First-principles data

r²SCAN run on ZrZn (Pm-3m), (100) surface (remark: on the Zr side of (100), next to Zr) finished: final-state energy for H2 dissociation onto adjacent sites (r2SCAN) = -2.19 eV
r2SCAN+rVV10 run on orthorhombic Ag2GeTe2Se (No. 36), (100) surface plane finished: surface energy γ = 0.24 J/m^2
a learned potential, on slabs that it relaxed and DFT didn't run on orthorhombic Al2HfO5 (No. 63) finished: average surface energy of the equilibrium crystal shape from slabs relaxed with a machine-learned potential rather than DFT = 1.34 J/m^2, area fraction of the dominant facet family in the Wulff shape (MLIP-relaxed slabs, no DFT relaxation) = 57 %, equilibrium crystal shape (ECS) flatness (slabs relaxed by ML potential, not DFT) = 1.15, elongation of the Wulff polyhedron based on surface slabs relaxed by a machine-learned force field instead of DFT = 1.02, sphericity Ψ of the Wulff construction from slabs optimized with a machine-learned interatomic potential and not with DFT = 0.87
r²SCAN run on hexagonal gadolinium oxysulphide (No. 164) finished: E_f = -3.42 eV atom⁻¹ [lab value: formation enthalpy = -1744 kJ/mol, or -3.615 eV/atom (powder, average of compiled experimental values)]
r²SCAN run on monoclinic Sr2InGe (No. 11), (20-1) surface plane finished: vacuum work function = 2.67 eV
r²SCAN run on cubic Pa15TiN16 (No. 229) finished: average volume per atom = 14.8 Å^3/atom
r²SCAN run on Li3Pb (Fm-3m), (111) surface finished: r2SCAN E_ads(H2O, molecular) = -0.83 eV
r2SCAN+rVV10 run on tetragonal Cu8Ga (No. 139), (211) surface plane finished: vacuum work function = 4.53 eV
r2SCAN+rVV10 run on monoclinic barium bromosilicate (No. 15), (110) surface plane finished: depth of the conduction band minimum below the vacuum level in semilocal DFT = 1.09 eV, semilocal ionization energy = 6.17 eV
r²SCAN run on orthorhombic SrPtGe2 (No. 71) finished: average volume per atom = 21.1 Å^3/atom
r²SCAN run on tetragonal CrCd4In7Sn4As16 (No. 82), (105) surface plane finished: surface energy γ = 0.67 J/m^2
r2SCAN+U run on Sr11CaCo6Si12O42 (P1) finished: shear modulus G = 42 GPa, Young's modulus of elasticity = 110 GPa
r²SCAN run on triclinic Zr6RuO (No. 2), (1-12) surface plane finished: surface energy γ = 1.73 J/m^2
r²SCAN run on Ba5Nb4O15 (P-3m1) finished: lowest E_f (antisite pair) = 4.36 eV
r²SCAN run on Fe2Be (I4/mmm) finished: E_f = 0.00 eV atom⁻¹
r²SCAN run on Sr2Pt3CuSi4 (P-4m2), (103) surface (remark: on the CuSi side of (103), S next to Pt and Sr, H to Si) finished: final-state energy for H2S dissociation onto adjacent sites (r2SCAN) = -1.51 eV
r2SCAN+rVV10 run on hcp osmium finished: average volume per atom = 13.9 Å^3/atom [lab value: volume = 13.99 Å³/atom (diffraction)]
HSE run on orthorhombic NbSiO4 (No. 62) finished: theoretical electronic band gap = 2.10 eV
r2SCAN+rVV10 run on monoclinic NaCaSc3Te6 (No. 5), (001) surface plane (remark: may be polar) finished: surface energy γ = 1.00 J/m^2
r2SCAN+U run on triclinic Sr12ZnCo5Si12O42 (No. 1) finished: crystallographic density Dx = 4.02 g/cm³, ΔE vs. competing phases = 0 meV per atom
DD-r2SCANH with spin-orbit coupling run on tetragonal CdZnTe2 (No. 122) finished: theoretical electronic band gap = 1.87 eV
revTPSS run on orthorhombic ZnZr6N4 (No. 63) finished: magnetization M = 0.00 μB/atom
r²SCAN run on zinc-blende cadmium(II) selenide (No. 216) finished: r2SCAN-calculated ε_inf = 6.49 [lab value: CdSe (P63mc): electronic permittivity = 6.2]
r²SCAN run on tetragonal CdZnGe2As4 (No. 82) finished: K0 = 65 GPa